As measured, Gd3GaO6 (Cmc21) has a volume of 13.90 Å³/atom (293 K, diffraction). When gadolinium gallium oxide (Gd$_{3}$GaO$_{6}$) (Cmc2$_{1}$) is calculated with the learned potential PET-OMATPES, at its own relaxed structure and not DFT's, the V$_{0}$ (MLIP-relaxed structure) is 13.85 Å3/atom, the MLIP formation energy (MLIP-relaxed structures) is -3.354 eV per atom and the MLIP energy above competing phases (MLIP-relaxed structures) is -9 meV atom⁻¹.
When niobium zinc aluminum silicide (NbZnAlSi) (I$\bar{4}$m2) is calculated with the learned potential PET-MAD, at its own relaxed structure and not DFT's, the V$_{0}$ (MLIP-relaxed structure) is 14.89 Å3/atom, the MLIP formation energy (MLIP-relaxed structures) is -0.351 eV per atom and the MLIP energy above competing phases (MLIP-relaxed structures) is 54 meV atom⁻¹.
We ran the learned potential PET-MAD, at its own relaxed structure and not DFT's on lanthanum bismuth zinc oxide (LaBiZnO$_{4}$) (Ama2) and found that its V$_{0}$ (MLIP-relaxed structure) is 14.96 Å3/atom, its MLIP formation energy (MLIP-relaxed structures) is -2.147 eV per atom and its MLIP energy above competing phases (MLIP-relaxed structures) is 146 meV atom⁻¹.
We ran the learned potential PET-MAD, at its own relaxed structure and not DFT's on barium zirconium niobium selenide (BaZrNbSe$_{5}$) (P$\bar{1}$) and found that its V$_{0}$ (MLIP-relaxed structure) is 30.19 Å3/atom, its MLIP formation energy (MLIP-relaxed structures) is -1.508 eV per atom and its MLIP energy above competing phases (MLIP-relaxed structures) is 93 meV atom⁻¹.